{"compound": "Ti2Ag", "space_group": "No. 139", "method": "PET-OMAD-S (machine-learned potential)", "energy of formation [eV per atom]": -0.08, "lab value": "formation enthalpy = -6.901 kJ/mol (powder, direct synthesis calorimetry)"}
{"compound": "Hf3Zr2WSi6C12", "space_group": "No. 157", "method": "WC", "remark": "doubtful: it includes the strain energy of another functional's geometry", "energy of formation [eV per atom]": -0.03}
{"compound": "YNbN2O", "space_group": "Pmc21", "method": "r²SCAN+D3(BJ)", "energy of formation [eV per atom]": -2.15}
{"compound": "PdPt4Te", "space_group": "No. 8", "method": "PBEsol", "energy of formation [eV per atom]": -0.04}
{"compound": "SrCa5S6", "space_group": "No. 12", "method": "PBEsol", "energy of formation [eV per atom]": -2.21}
{"compound": "MoReS3Te", "space_group": "No. 31", "system": "freestanding sheet, 1-layer-thick film", "method": "rVV10", "energy of formation [eV per atom]": -0.37}
{"compound": "ZrSc3Ir6In4", "space_group": "No. 6", "method": "HSE06", "remark": "doubtful: it includes the strain energy of another functional's geometry", "energy of formation [eV per atom]": -0.76}
{"compound": "MgBe3Ge4P8", "space_group": "C2", "method": "r²SCAN", "energy of formation [eV per atom]": -0.31}
{"compound": "Sc6Ir5", "space_group": "Immm", "method": "r²SCAN+SOC", "energy of formation [eV per atom]": -1.04}
{"compound": "AgIn4AlTe8", "space_group": "No. 111", "method": "HSE06", "energy of formation [eV per atom]": -0.45}
{"compound": "Ag2SnSeTe2", "space_group": "No. 36", "method": "r²SCAN+SOC", "remark": "doubtful: it includes the strain energy of another functional's geometry", "energy of formation [eV per atom]": -0.19}
{"compound": "Sr2Ca2SbBiO", "space_group": "No. 107", "method": "PBEsol", "energy of formation [eV per atom]": -1.66}
{"compound": "Ba3Mg2Zn", "space_group": "P4/mmm", "method": "r²SCAN+SOC", "remark": "doubtful: it includes the strain energy of another functional's geometry", "energy of formation [eV per atom]": -0.09}
{"compound": "KSrRhH6", "space_group": "F-43m", "method": "HSE06", "energy of formation [eV per atom]": -0.58}
{"compound": "Y6AsSb5", "space_group": "No. 12", "method": "PBEsol", "energy of formation [eV per atom]": -1.26}
{"compound": "ScPtIn2", "space_group": "Cmcm", "method": "r²SCAN+SOC", "remark": "doubtful: it includes the strain energy of another functional's geometry", "energy of formation [eV per atom]": -0.76}